formula	space group	case	observed	method	result
DyNi5P2	Immm	-	-	r²SCAN	mass density 8.47 g/cc; energy relative to the most stable decomposition products 10 meV per atom; total density of states (TDOS) at EF 0.73 per eV per atom
AuCu3-type LuPd3	-	-	volume = 16.43 Å³/atom (diffraction)	r²SCAN	atomic volume 16.6 Å³/atom
Ti3W(20-3) slab	P2_1/m	-	-	r²SCAN	workfunction 3.39 eV
Zr3As	P42/n	(110) surface	-	RPBE	hydrogen adsorption energy calculated with the RPBE functional -0.78 eV